Simulation summary

Calculations on NbW4MoC6 (P-6m2) with DFT (PBEsol) yield a lattice constant a of 2.917 Å, a unit-cell parameter c of 17.01 Å, a D_calc of 13.20 g/cm^3, an average nearest-neighbor distance of 2.187 Å, a shortest W–neighbor distance in the first coordination shell of 2.164 Å and a maximum distance from W to its first-shell neighbors of 2.210 Å.
With DFT (PBEsol), we obtain for CoPtSi2 (P21) (+0.75% biaxial strain in the (010) plane) a lattice constant a of 4.593 Å, a unit-cell parameter b of 4.602 Å, a unit-cell parameter c of 4.760 Å, a D_calc of 10.24 g/cm^3, an average nearest-neighbor distance of 2.363 Å and a shortest Si–neighbor distance in the first coordination shell of 2.322 Å.
With GFN1-xTB (tight binding), we obtain for Re1 S2 Se6 W3 (P3m1) (remark: doubtful: it relaxed to a cell whose proportions differ from the given one's by over 8%; without LO-TO splitting) a maximum zone-center phonon frequency (no LO-TO splitting) of 412 1/cm.
Calculations on rutile WO2 (P4_2/mnm) with DFT (PBEsol) yield a D_calc of 10.86 g/cm^3, an average nearest-neighbor distance of 1.968 Å, a lattice constant a of 4.967 Å, a unit-cell parameter c of 2.677 Å and a ⟨d⟩ from the W site to its 6 NNs of 2.018 Å. In experiments on WO2 (monoclinic, P21/c), the density is 10.82 g/cm³ (X-ray density).
Calculations on tetragonal Mn2Sb (P4/nmm) with DFT (PBE) yield a mean density of states in a window of roughly ±0.4 eV centred on EF of 0.863 states/eV per atom and a maximum atom-resolved spin moment of 3.189 Bohr magnetons. Experiment gives it an ordered moment of 3.87 μB (single crystal, for Mn, single-crystal neutron diffraction extrapolated to 0 K).
Calculations on CdZnO2 (R-3m) with DFT (PBE) yield a D_calc of 7.361 g/cm^3, an average nearest-neighbor distance of 2.239 Å, a lattice constant a of 3.207 Å, a unit-cell parameter c of 15.94 Å and a shortest Cd nearest-neighbor distance of 2.368 Å.
Calculations on corundum-type Cr2O3 with DFT (PBE) (remark: not the ground state) yield a maximum atom-resolved spin moment of 2.687 Bohr magnetons. As measured, it has an ordered moment of 2.76 μB (corundum, for Cr, extrapolated to 0 K).
With DFT (PBEsol), we obtain for B1 O4 V1 (I-4) (+0.8% uniaxial strain parallel to [110]) a lattice constant a of 5.010 Å, a unit-cell parameter c of 7.253 Å, a D_calc of 2.294 g/cm^3, an average nearest-neighbor distance of 1.501 Å, a shortest O–neighbor distance in the first coordination shell of 1.460 Å and a maximum distance from O to its first-shell neighbors of 1.461 Å.
With DFT (PBE), we obtain for Ga3 W2 (P4/m) a mean density of states in a window of roughly ±0.2 eV centred on EF of 0.492 states/eV per atom.
Calculations on an atomically thin sheet of Au1 H1 O2 with PBEsol+D4 (remark: doubtful) yield an ionisation energy of 6.40 eV.
With HSE06 hybrid DFT, we obtain for Lu2 O9 Sc3 Y1 (P3m1) (-1.5% (0001) biaxial strain) a calculated bandgap energy of 5.21 eV.
With DFT (PBEsol), we obtain for As1 Na1 Se1 Te1 (P3m1) (remark: doubtful) an electron effective mass of 0.27 mₑ.